When Sc3AgZn2 (No. 164) is calculated with MS-B86bl, the volume is 19.4 Å³ per atom. We ran r2SCAN-L on B2 CoGa (Pm-3m) (+2.4% uniaxial strain along [001]) and found that its volume is 11.6 Å³ per atom. As measured, unstrained CoGa (Pm-3m) has a volume of 11.92 Å³/atom (diffraction). When Zr4Ti3Al5V4 (No. 107) is calculated with GGA-PBEsol, the volume is 16.7 Å³ per atom. When CsRbBa2P2 (No. 115) is calculated with AM05, the volume is 39.4 Å³ per atom. We ran GFN1-xTB (tight binding) on B7N2P5 (I-4m2) and found that its volume is 10.2 Å³ per atom. We ran GGA-PBEsol on YGe (P63/mmc) (started as NiAs type) and found that its volume is 24.8 Å³ per atom. When Si9C7 (No. 160) (under an applied pressure of 2 GPa) is calculated with r2SCAN+rVV10, the volume is 11.2 Å³ per atom. When CoRh2Se2O2 (No. 74) is calculated with GGA-PBEsol, the volume is 13.4 Å³ per atom. We ran r2SCAN+D3(BJ) on Nb2W2S7Se (No. 156) and found that its volume is 19.0 Å³ per atom. We ran GGA-PBEsol on Cd5Zn2Se3Te4 (No. 160) and found that its volume is 29.8 Å³ per atom. We ran optB88-vdW on Ni (No. 139) and found that its volume is 10.9 Å³ per atom. As measured, Ni (Fm-3m) has a volume of 10.94 Å³/atom (diffraction). We ran WC on RbIn3I4 (No. 65) and found that its volume is 41.5 Å³ per atom. We ran GGA-PBEsol on Ag2F3 (No. 167) (initialized in the R-3c phase) and found that its volume is 14.2 Å³ per atom. We ran PET-OMAD-S (machine-learned potential) on Ti3TaNb2GeSi2 (Imm2) and found that its volume is 15.7 Å³ per atom. When Mg3Cd2Zn3O8 (No. 8) (under an applied pressure of 3 GPa) is calculated with r²SCAN, the volume is 12.6 Å³ per atom. We ran GGA-PBEsol on HfPdNi2Si4 (No. 6) (uniaxial [001] strain of -1.2%) and found that its volume is 13.5 Å³ per atom. We ran r²SCAN on TiMnFePt (F-43m) (+0.75% biaxial strain in the (001) plane) (remark: doubtful) and found that its volume is 14.1 Å³ per atom. When Sc3InGa2Al4Sb10 (No. 5) is calculated with GGA-PBEsol, the volume is 31.2 Å³ per atom. When VAu2 (Cmcm) is calculated with r²SCAN (remark: doubtful), the volume is 16.7 Å³ per atom. When it is measured, the volume is 15.93 Å³/atom (diffraction). We ran r²SCAN on InAu2Sb3 (Imm2) and found that its volume is 28.1 Å³ per atom. We ran PET-MAD-S 1.6 (machine-learned potential) on CdHgSe2 (No. 123) (under an applied pressure of 1 GPa) and found that its volume is 23.2 Å³ per atom. When Zn2CdSe3 (Cmc21) is calculated with GGA-PBEsol, the volume is 24.2 Å³ per atom. When Ga2B2P3Sb (No. 160) (under biaxial strain of +1.5% in the (0001) plane) is calculated with r²SCAN, the volume is 18.0 Å³ per atom. We ran mBEEF on USAs (No. 129) and found that its volume is 20.7 Å³ per atom. Experimentally, it has a volume of 20.41 Å³/atom (diffraction).